Ba$_{2}$CuGa$_{3}$Ge$_{4}$ (C222, orthorhombic)
functional: r2SCAN+rVV10
D(E) averaged from about 0.4 eV below to about 0.4 eV above E$_{F}$: 0.279 states/eV per atom

CaFeIrP$_{2}$ (I-4m2, tetragonal), neutral phosphorus vacancy defect, 25-atom supercell
functional: r2SCAN
average outward relaxation of the first-neighbor shell around the defect: 0.076 Å
largest displacement magnitude among host-lattice atoms: 0.177 Å

tetragonal perovskite SnTiO$_{3}$ (P4mm, tetragonal)
functional: TASK
computed E$_{gap}$: 1.83 eV
experimental value: SnTiO3 (R-3): band gap = 1.82 eV (powder, diffuse reflectance)

HfNi2Si2 (I4/mmm), Sb substituting for Ni, 1 in 10
functional: r2SCAN
D(E) averaged from about 0.4 eV below to about 0.4 eV above E$_{F}$: 0.367 states/eV per atom